MACE-MPA-0 (machine-learned potential) predicts that manganese metastannate (space group R3c) (remark: not the ground state) has a volume of 12.4 Å³ per atom. In experiments on MnSnO3 (R-3), the volume is 12.02 Å³/atom (diffraction).
PBE predicts that Sr₃Al₃Si₂TaO₁₄ (space group P321) (remark: doubtful: it includes the strain energy of another functional's geometry) has a formation energy of -3.13 eV per atom.
PBEsol predicts that scandium(III) telluride (space group C2/c) ((001)-plane biaxial strain: +2%) has a strain normal to the (001) plane of -1.295 %.
PBEsol gives cesium silver indium bromide (space group P4/mmm) a density of 4.882 g/cm³, a mean distance to the nearest neighbour of 2.899 Å, a lattice constant a of 5.458 Å, a lattice constant c of 11.05 Å and a mean distance from the Ag site to its 6 nearest neighbours of 2.780 Å.
PBEsol gives Ga₃As₂Sb (space group I4̄m2) (remark: doubtful: the k-mesh, or the interpolation on it, may be too coarse) a bulk modulus of 59 GPa.
HSE06 predicts that an isolated sheet of Ga₂BiSb₃Te₉ (remark: doubtful: the step to a band edge, which was taken from another method's bands, may not hold here) has a calculated band gap of 0.62 eV.
LDA gives CaOsO₃ (space group I4/mcm) a density of states within about 0.2 eV of the Fermi level of 0.569 states/eV per atom.
SevenNet-l3i5 (machine-learned potential) gives V₂AlO₄ (space group I4₁/amd) ((001)-plane biaxial strain: -0.5%) a volume of 10.6 Å³ per atom. In experiments on unstrained V2AlO4 (Fd-3m), the volume is 9.82 Å³/atom (diffraction).